In experiments on FeS2 (Pa-3), the volume is 13.25 Å³/atom (diffraction). We ran r²SCAN on cubic iron disulfide and found that its V/N is 13.1 Å3/atom. When LaOSe (space group Cmce) is calculated with r²SCAN, the computed band gap is 0.92 eV. When GdNiO3 (space group Pnma) is calculated with r²SCAN+U, the computed band gap is 0.25 eV. When AgScS2 (space group P3m1) is calculated with r²SCAN+rVV10, the shear modulus μ is 17.4 GPa and the E-modulus is 48.5 GPa. When selenium dioxide (SeO₂) (space group P4₁2₁2, tetragonal) is calculated with DD-r²SCANH with spin-orbit coupling, the offset of the lowest direct gap above the band gap computed with DD-r²SCANH is 0.00 eV. We ran r²SCAN+rVV10 on a (213̄2) slab of MoTc (space group P3̄m1, trigonal) and found that its specific surface energy is 3.30 J m-2. When Ti₃ON (space group R3̄, rhombohedral) is calculated with r²SCAN, the formation energy per atom is -1.95 eV per atom. We ran r²SCAN on Tb₁₂P₃Se₁₀ (space group P1̄, triclinic) and found that its formation energy per atom is -2.12 eV per atom. We ran G₀W₀@r²SCAN on Nb₃Te₄ (space group P6₃/m, hexagonal) and found that its band narrowing at E_F from r2SCAN to G0W0 is -2 %, its occupied bandwidth from G₀W₀ on top of r²SCAN is 6.67 eV and its quasiparticle residue Z_F at the Fermi surface in G₀W₀ starting from r2SCAN is 0.68. We ran r²SCAN+U on Cu₃GeO₄ (space group C2/m, monoclinic) (remark: the magnetic order is undecided) and found that its magnetic moment per atom is 0.12 μB per atom. When Li₂Nb₄O₁₁ (space group R3c, rhombohedral) (gap: HSE06, wavelength: 589, thickness: 500) is calculated with an independent-particle absorption spectrum (r²SCAN, shifted to HSE06's gap), the computed absorption onset relative to the band gap is 0.24 eV, the optical constant n at 589 nm is 2.27 and the 589 nm birefringence is 0.059. When a (101̄1) slab of BaAlGe (space group P6̄m2, hexagonal) is calculated with r²SCAN, the specific surface energy is 0.59 J m-2. When TiV4C5 (space group R-3m) is calculated with r²SCAN, the shear modulus μ is 226 GPa and the E-modulus is 545 GPa. We ran r²SCAN on Os2TiAl (space group P4/mmm) and found that its shear modulus μ is 120 GPa and its E-modulus is 312 GPa. When Bi₂SnS₄ (space group Pnma, orthorhombic) is calculated with r²SCAN, the formation energy per atom is -0.41 eV per atom. When YNb₃O₆ (space group R32, rhombohedral) is calculated with DD-RSH-CAM with spin-orbit coupling, the computed DD-RSH-CAM E_g(min. direct) − E_g(fundamental) is 0.24 eV.